Calculated properties

AM05 predicts that orthorhombic Ni₂GaBi in Pmn2₁, No. 31 (remark: doubtful: it includes the strain energy of another functional's geometry) has a formation energy of -0.14 eV per atom.

BLYP gives the (010) surface of Ti2HfCN2 in Imm2 (4.3 Å film) (remark: doubtful: it includes the strain energy of another functional's geometry) a surface energy of 1.14 J/m².

DFT-PBE gives an ilmenite-type MgSnO₃(112̄0) slab (5.3 Å thick) a mean distance to the nearest neighbour of 2.015 Å, a distance between the film's outermost nuclei of 4.451 Å and a shortest distance between two atoms of 1.984 Å.

HSE06@PBE gives ferroelectric LiTaO₃ in R3c, No. 161 a calculated band gap of 5.58 eV. In the lab, LiTaO3 (R3c) shows a band gap of 4.7 eV.

DFT-PBE predicts that Cu at the Zn position (site 2 of 6) in monoclinic ordered Mg₀.₂₅Zn₀.₇₅O in Pm, No. 6 (1 out of 12) has a net spin moment of the cell of 1 μB and a largest spin moment on one atom of 0.726 μB.

MACE-MPA-0+D3(BJ) (machine-learned potential) predicts that a neutral vacancy on the Na sublattice in cubic Na₃OCl in Pm3̄m, No. 221 (35-atom cell, μ_i = μ_i(pure element)) has a formation energy of 1.31 eV.

SevenNet-0 (machine-learned potential) gives P at the N position (site 1 of 2) in rhombohedral Hf₄CN₃ in R3̄m, No. 166 (1 out of 12) a substitution energy of 2.68 eV.

DFT-PBEsol gives a tetragonal BaSrHf₂O₆(100) slab in I4̄2m, No. 121 (8.7 Å thick) a calculated band gap of 3.56 eV.

HSE06@PBE gives an orthorhombic GaAl₂P₃(010) slab in Imm2, No. 44 (17.4 Å thick) a calculated smallest direct gap of 2.428 eV.

r²SCAN+rVV10 predicts that the (111) surface of alpha-Sn in Fd-3m (11.3 Å film, hydrogen-capped) has an electron affinity of 4.41 eV.

DFT-PBE predicts that a 2D sheet of PbO-type FeTe (layer count 1) has a work function of 4.20 eV. Measurements on FeTe (P4/nmm) find a work function of 4.43 eV (film, 10 layers, (001) face, UPS).

DFT-PBEsol gives a neutral vacancy on the P sublattice (site 3 of 7) in monoclinic GaAl₆P₇ in Cm, No. 8 (42-atom cell, μ_i = μ_i(pure element)) a formation energy of 3.88 eV.

DFT-PBE gives orthorhombic CdScInSe₄ in P222, No. 16 a mean electron effective mass of 0.27 electron masses.

DFT-PBEsol predicts that a neutral vacancy on the Na sublattice (6-fold site) in phase III Na₂SO₄ (supercell of 28 atoms) has a net spin moment of the cell of 1 μB and a largest spin moment on one atom of 0.112 μB.

optB88-vdW gives a tetragonal AgNiAl(110) slab in I4mm, No. 107 (10.6 Å thick) a density of states within about 0.2 eV of the Fermi level of 0.523 states/eV per atom.

PBEsol+D3(BJ) gives a rhombohedral ordered Cd₀.₈Hg₀.₂S(112̄0) slab in R3m, No. 160 (6.2 Å thick) (remark: doubtful: it includes the strain energy of another functional's geometry) a surface energy of 0.70 J/m².

DFT-PBE gives the (010) surface of CuBiTeSe in Pmc21 (13.1 Å film) a mean distance to the nearest neighbour of 2.536 Å, a distance between the film's outermost nuclei of 11.87 Å and a shortest distance between two atoms of 2.392 Å.

rev-vdW-DF2 gives a neutral S-on-W antisite in trigonal NbWS₃Se in P3m1, No. 156 (supercell of 24 atoms) a density of states within about 0.4 eV of the Fermi level of 0.498 states/eV per atom.

DFT-r2SCAN gives Ge at the Al position in chalcopyrite AgAlS₂ in I4̄2d, No. 122 (1 out of 8) a lattice constant a of 5.734 Å, a lattice constant c of 10.44 Å, a mean distance from the doped site to its 4 nearest neighbours of 2.403 Å and a change in volume per atom of 1.307 %.

HSE06@PBE predicts that a cinnabar CdTe(101̄0) slab in P3₁21, No. 152 (5.2 Å thick) has a calculated band gap of 1.33 eV. In experiments on bulk CdTe (F-43m), the band gap is 1.56 eV (bulk).

DFT-r2SCAN gives the (10-10) surface of Cd2SSe in P63mc (7.3 Å film) a mean distance to the nearest neighbour of 2.506 Å, a distance between the film's outermost nuclei of 6.555 Å and a shortest distance between two atoms of 2.398 Å.

DFT-PBEsol predicts that the (110) surface of Ta2W2Mo3 in C2/m (8.7 Å film) has a density of states within about 0.2 eV of the Fermi level of 0.765 states/eV per atom.

optB88-vdW predicts that orthorhombic ZrNbZn₂ in Amm2, No. 38 (remark: doubtful: it includes the strain energy of another functional's geometry) has a formation energy of -0.06 eV per atom.

PET-OMat-S+D3(BJ) (machine-learned potential) predicts that the (110) surface of zinc-blende HgSe in F-43m (15.5 Å film) has a surface energy of 0.31 J/m².